Calculated properties

HfAuZn (space group P-6m2) by PBEsol => ρ$_{calc}$ 14.36 g/cm3, nearest-neighbor distance averaged over all atoms 2.703 Å, unit-cell parameter a 4.467 Å, c lattice constant 2.950 Å, avg. NN distance at the Au site (3 neighbors) 2.579 Å
FeCo$_{2}$ (space group C2/c, #15) by PBEsol => ρ$_{calc}$ 8.995 g/cm3, nearest-neighbor distance averaged over all atoms 2.441 Å, unit-cell parameter a 7.325 Å, unit cell dimension b 4.307 Å, c lattice constant 4.762 Å, ∠(a, c) of the conventional cell 121.4 deg
GaSeBr (space group P2$_{1}$/m, #11) by r²SCAN+D3(BJ) => ρ$_{calc}$ 4.471 g/cm3, nearest-neighbor distance averaged over all atoms 2.333 Å, unit-cell parameter a 5.684 Å, unit cell dimension b 3.823 Å, c lattice constant 7.816 Å, ∠(a, c) of the conventional cell 90.92 deg [experimental value: GaSeBr (phase not stated): density 3.96 g/cm³]
SnMg$_{4}$Ge$_{3}$N$_{8}$ (space group P1, #1) by r2SCAN => ρ$_{calc}$ 4.620 g/cm3, nearest-neighbor distance averaged over all atoms 1.924 Å, unit-cell parameter a 5.242 Å, unit cell dimension b 5.603 Å, c lattice constant 6.680 Å, avg. distance from Ge to its 4 NNs 1.872 Å
PtS$_{6}$F$_{2}$ (space group C2/m, #12) by r²SCAN+rVV10 => ρ$_{calc}$ 3.978 g/cm3, nearest-neighbor distance averaged over all atoms 2.027 Å, unit-cell parameter a 8.167 Å, unit cell dimension b 11.31 Å, c lattice constant 4.107 Å, ∠(a, c) of the conventional cell 110.5 deg
MgBa$_{2}$TeO$_{6}$ (space group Fm$\bar{3}$m, #225) by HSE06 => ρ$_{calc}$ 6.497 g/cm3, nearest-neighbor distance averaged over all atoms 2.135 Å, unit-cell parameter a 8.114 Å, avg. NN distance at the Ba site (12 neighbors) 2.871 Å
InTa$_{3}$ (space group Pm$\bar{3}$n, #223) by r2SCAN => ρ$_{calc}$ 14.68 g/cm3, nearest-neighbor distance averaged over all atoms 2.728 Å, unit-cell parameter a 5.299 Å, smallest separation between any indium atom and another atom 2.962 Å
ZnRh (space group Pm$\bar{3}$m, #221) by r2SCAN => ρ$_{calc}$ 10.51 g/cm3, nearest-neighbor distance averaged over all atoms 2.585 Å, unit-cell parameter a 2.985 Å, avg. NN distance at the Zn site (8 neighbors) 2.585 Å [experimental value: a = 3.009 Å (X-ray diffraction)]
CuBaAs$_{2}$ (space group Cmcm, #63) by r2SCAN => ρ$_{calc}$ 6.372 g/cm3, nearest-neighbor distance averaged over all atoms 2.738 Å, unit-cell parameter a 4.711 Å, unit cell dimension b 17.05 Å, c lattice constant 4.552 Å, avg. NN distance at the Cu site (5 neighbors) 2.553 Å
Al$_{3}$Ga$_{5}$Sb$_{8}$ (space group P3m1, #156) by r2SCAN => ρ$_{calc}$ 5.011 g/cm3, nearest-neighbor distance averaged over all atoms 2.660 Å, unit-cell parameter a 4.335 Å, c lattice constant 28.58 Å, avg. NN distance at the Sb site (4 neighbors) 2.663 Å
Al$_{4}$Cu$_{3}$Ni (space group P4/mmm, #123) by r2SCAN => ρ$_{calc}$ 5.898 g/cm3, nearest-neighbor distance averaged over all atoms 2.522 Å, unit-cell parameter a 2.915 Å, c lattice constant 11.84 Å, avg. NN distance at the Ni site (14 neighbors) 2.669 Å
AlInBeTe$_{3}$Se (space group P1, #1) by PBEsol => ρ$_{calc}$ 5.119 g/cm3, nearest-neighbor distance averaged over all atoms 2.414 Å, unit-cell parameter a 5.909 Å, unit cell dimension b 5.919 Å, c lattice constant 7.010 Å, avg. distance from Se to its 3 NNs 2.431 Å
Zn$_{3}$MgSSe$_{3}$ (space group Pmm2, #25) by r2SCAN => ρ$_{calc}$ 4.470 g/cm3, nearest-neighbor distance averaged over all atoms 2.419 Å, unit-cell parameter a 3.999 Å, unit cell dimension b 8.040 Å, c lattice constant 5.653 Å, avg. NN distance at the Mg site (4 neighbors) 2.539 Å
GaMg$_{3}$O (space group Pm$\bar{3}$m, #221) by r2SCAN => ρ$_{calc}$ 3.470 g/cm3, nearest-neighbor distance averaged over all atoms 2.293 Å, unit-cell parameter a 4.234 Å, avg. NN distance at the O site (6 neighbors) 2.117 Å
Be1 Cd1 P4 Pb2 (space group I-4) by r2SCAN => ρ$_{calc}$ 5.753 g/cm3, nearest-neighbor distance averaged over all atoms 2.353 Å, unit-cell parameter a 5.723 Å, c lattice constant 11.63 Å, avg. NN distance at the Pb site (4 neighbors) 2.628 Å
GdSc3In2N6 (space group P3m1) by PBEsol => ρ$_{calc}$ 6.857 g/cm3, nearest-neighbor distance averaged over all atoms 2.285 Å, unit-cell parameter a 3.267 Å, c lattice constant 15.87 Å, avg. NN distance at the Gd site (6 neighbors) 2.378 Å